Simulation summary

GaAlB2As2P2 [Pm]; LDA; average volume per atom: 16.5 Å³ per atom
Pb3SrTa2O9 [P63/m]; SevenNet-0 (machine-learned potential); average volume per atom: 16.6 Å³ per atom
MgZnO2 [P-6m2], +2% biaxial strain in the (10-10) plane; PET-OMat-S+D3(BJ) (machine-learned potential); average volume per atom: 11.5 Å³ per atom
Ra2SeF2 [I4/mmm]; r²SCAN; average volume per atom: 26.6 Å³ per atom
layered LiMoO2 [R-3m], at 2 GPa; revTPSS; average volume per atom: 8.9 Å³ per atom
In3AlSbP3 [Pm]; GGA-PBEsol; average volume per atom: 26.0 Å³ per atom
Ta2AgCu5 [P4/mmm]; GGA-PBEsol; average volume per atom: 13.5 Å³ per atom
Ba2YPdO6 [Fm-3m]; GGA-PBEsol; average volume per atom: 14.2 Å³ per atom
SrZn2As2 [I4/mmm]; GGA-PBEsol; average volume per atom: 21.0 Å³ per atom
SrZrAs2O8 [C2/m]; MACE-MPA-0 (machine-learned potential); average volume per atom: 15.9 Å³ per atom
ZrV2S4Se2 [P-3m1], biaxially strained by -1.5% in the (0001) plane; r²SCAN+rVV10; average volume per atom: 20.0 Å³ per atom
Hf3ZrGe4Sb4 [I4mm], at 3 GPa; r²SCAN; average volume per atom: 20.3 Å³ per atom
AgMnInTe3 [P1]; PET-OMat-S (machine-learned potential); average volume per atom: 33.8 Å³ per atom
β-BeO; Tersoff (force field); average volume per atom: 7.9 Å³ per atom; vs expt.: volume 6.97 Å³/atom (diffraction)
MgCd2Nd [Fm-3m]; r²SCAN; average volume per atom: 25.0 Å³ per atom
TiZn [P4/mmm]; PET-MAD-S 1.6 (machine-learned potential); average volume per atom: 15.2 Å³ per atom